| Formula | Space group | System | Theory | Remark | Result | experimental value |
|---|---|---|---|---|---|---|
| Cu3TeF8 | C222 | lattice parameters set to Ag3TeF8 values | DFT-PBEsol | - | maximum spin magnetic moment on a single atom 0.369 μ_B | - |
| K3FeO4 | I4/mmm | - | SCAN+rVV10 | - | maximum spin magnetic moment on a single atom 2.994 μ_B | - |
| AgInMnTe2 | I-4m2 | - | DFT-HSE06 | - | maximum spin magnetic moment on a single atom 4.344 μ_B | - |
| AgCoI4 | C2 | - | DFT-r2SCAN | - | maximum spin magnetic moment on a single atom 2.369 μ_B | - |
| PbSb2O6-type nickel(II) antimonate | - | at a pressure of 4.5 GPa | DFT-r2SCAN | - | maximum spin magnetic moment on a single atom 1.708 μ_B | NiSb2O6 (P42/mnm) at ambient pressure: ordered moment 1.6 μB (for Ni, 1.5 K, neutron powder diffraction) |
| TiMoTaO6 | P-31c | - | TASK | - | maximum spin magnetic moment on a single atom 2.575 μ_B | - |
| molybdenum(IV) bromide | C2/m | +1.6% [001] uniaxial strain, lateral dimensions fixed | DFT (LDA) | - | maximum spin magnetic moment on a single atom 0.000 μ_B | - |
| neptunium(III) iodide | P6_3/m | - | DFT-r2SCAN | not the ground state | maximum spin magnetic moment on a single atom 3.995 μ_B | - |
| CrAsSe | Pca2_1 | +−+− spin arrangement | DFT-PBEsol | - | maximum spin magnetic moment on a single atom 2.796 μ_B; energy relative to the ferromagnetically initialized state 132.2 meV per Cr atom | - |
| H4CoO2F2 | C2/m | - | r2SCAN+rVV10 | - | maximum spin magnetic moment on a single atom 2.738 μ_B | - |
| Sr5V5O14 | P-3m1 | - | DFT-r2SCAN | - | maximum spin magnetic moment on a single atom 2.170 μ_B | - |
| Ta2Ag9Ni | P4/mmm | lattice parameters set to Ta2Pt9Ni values | HISS | doubtful | maximum spin magnetic moment on a single atom 1.644 μ_B | - |